orthorhombic Ru-Co-Pd-Ni compound Ru₄Co₂PdNi in Amm2 | PET-OMat-S (machine-learned potential) | volume per atom 12.9 A^3/atom
trigonal Au2 Ge1 Se3 in P31m | r2SCAN (remark: doubtful: it includes the strain energy of another functional's geometry) | relative total energy (Cc phase taken as zero) 151.4 meV atom⁻¹
C4H4GaI3N2 in P-1 | HSEsol+SOC | calculated minimum direct band gap 3.153 eV
chalcopyrite copper gallium telluride, +0.5% uniaxial strain along [110] | HSE06 | calculated band gap 1.31 eV [observed: unstrained CuGaTe2 (I-42d): band gap 1.24 eV (at about 300 K)]
hexagonal Pd-Co compound Pd₃Co in P6₃/mmc | r2SCAN | DOS within ~0.2 eV of E_F 1.049 states/eV per atom | near-E_F spin polarization -74.50 % | largest on-site spin moment 2.279 μ_B [observed: Pd3Co (alloy, Fm-3m): ordered moment 2 μB (for Co, neutron diffuse scattering)]
tetragonal Y-Pd-Au-Ga compound Y₂PdAu₃Ga₄ in P4̄m2 | r2SCAN | mass density 9.976 g/cm3 | mean distance to the closest neighbouring atom 2.663 Å | a-axis lattice constant 4.218 Å | cell parameter along the c axis 10.79 Å | average distance from the Au site to the atoms in its nearest-neighbour shell 2.561 Å
orthorhombic As1 Cd2 N3 in Cmc2₁ | PBEsol | enthalpy of formation 0.26 eV per atom
L12 Cu₃Au in Pm3̄m | WC | DOS within ~0.2 eV of E_F 0.289 states/eV per atom
LaPdAs in I41md | r2SCAN | bulk modulus 100 GPa
Nb7Mo in P4/mmm, +0.75% biaxial strain in the (110) plane | GFN1-xTB (tight binding) | E(ε) − E(0) 1.211 meV atom⁻¹ | average in-plane stress (tensile positive) 1.224 GPa
orthorhombic Br1 Cl2 Li2 Rb1 in Immm, +1.6% uniaxial strain along [010], other dimensions held | TASK (remark: doubtful) | hole conductivity effective mass (directional harmonic mean) 1.925 m0
hexagonal Mn-Ni-Bi compound Mn₆NiBi₂ in P6̄2m, -3% biaxial strain in the (10-10) plane | HSE06 | volume per atom 19.5 A^3/atom
tetragonal Na₂AgBiS₄ (sodium silver bismuth sulfide) in P4̄2c, P-4 order with 67% unlike pairs | r2SCAN (remark: doubtful: the gap is so narrow that the bands may be inverted) | hole conductivity effective mass (directional harmonic mean) 2.166 m0
triclinic Al3 B2 In1 N6 in P1 | HSE06+BSE | reflectance at 589 nm 15.95 % | refractive index at 589 nm 2.330
monoclinic iridium pernitride in P2₁/c, +0.5% uniaxial strain along [010] | GLLB-SC | hole conductivity effective mass (directional harmonic mean) 0.444 m0
La3YAu4Pb4 in C2/m | r2SCAN | volume per atom 27.0 A^3/atom